First-principles data

When trigonal TiVCrN3 (P3m1) is calculated with PBEsol (remark: not the ground state), the volume is 9 Å³/atom.
We ran r2SCAN on tetragonal AlCuCo (I4mm) (ε_[100] = +1.5%, uniaxial) and found that its volume is 12 Å³/atom.
In experiments on MgTe (P63mc) at ambient pressure, the volume is 33.00 Å³/atom (diffraction). We ran r2SCAN on zinc-blende MgTe (4.5 GPa) and found that its volume is 31 Å³/atom.
We ran SevenNet-l3i5 (machine-learned potential) on trigonal MoCrCN (P3m1) (+2% equibiaxial strain in (0001)) and found that its volume is 10 Å³/atom.
When 2H-WTe2 (2 GPa) is calculated with LDA, the volume is 23 Å³/atom.
When trigonal ZnMn8Nb3 (P3m1) is calculated with HSE06, the volume is 12 Å³/atom.
In the lab, unstrained SiC (R3m) shows a volume of 10.35 Å³/atom (diffraction). When SiC (P-4m2) (+1% biaxial strain in the (001) plane) is calculated with N12, the volume is 10 Å³/atom.
In the lab, C14H10N2 (P21/c) at ambient pressure shows a volume of 9.51 Å³/atom (296 K, diffraction). When monoclinic C14H10N2 (P21/c) (1 GPa) is calculated with r²SCAN+D3(BJ), the volume is 8 Å³/atom.
We ran PBEsol on tetragonal ZnNi2Co (P4mm) and found that its volume is 11 Å³/atom.
When orthorhombic ZnPt2Fe (Pmmm) (parallel spin configuration) is calculated with PBEsol, the volume is 14 Å³/atom.
When monoclinic Pb4CdZn2STe6 (Cm) is calculated with PBEsol, the volume is 30 Å³/atom.
We ran PBEsol on rhombohedral Pb3Sn2Se2Te3 (R-3m) and found that its volume is 30 Å³/atom.
We ran PBEsol on triclinic BiHfBa2O6 (P-1) (-0.8% equibiaxial strain in (010)) and found that its volume is 15 Å³/atom.
When monoclinic CuPt2Co3 (C2/m) is calculated with MACE-MPA-0 (machine-learned potential), the volume is 13 Å³/atom.
When tetragonal Ga2Ir2Fe2NbZr (P-4m2) is calculated with PBEsol, the volume is 14 Å³/atom.
When monoclinic Al8Pt4RhIr (P2/m) is calculated with HSE03, the volume is 15 Å³/atom.
In experiments on C26H18N4Ni (Cmc21), the volume is 9.38 Å³/atom (150 K, diffraction). When orthorhombic C26H18N4Ni (Cmc21) is calculated with LDA, the volume is 9 Å³/atom.
We ran PBEsol on orthorhombic Ir3Co3Cr2 (Fmmm) (ε_[100] = +2.25%, uniaxial) (remark: doubtful) and found that its volume is 12 Å³/atom.
We ran HSE06+D3 on MgAl2GeO6 (P-3m1) (-0.8% biaxial strain in the (0001) plane) and found that its volume is 10 Å³/atom.
When orthorhombic Al6AgCoRu2 (Amm2) is calculated with r2SCAN, the volume is 14 Å³/atom.
When triclinic GaInLiNaS4 (P1) is calculated with PBEsol, the volume is 24 Å³/atom.
When hexagonal Co6ZrGe4Si2 (P-6m2) (+1% equibiaxial strain in (0001)) is calculated with PET-OMat-S (machine-learned potential), the volume is 13 Å³/atom.
We ran HSE06 on rhombohedral UB2C (R-3m) (remark: doubtful) and found that its volume is 11 Å³/atom.
We ran PBEsol on tetragonal CrLiNaO4 (I-4) and found that its volume is 15 Å³/atom.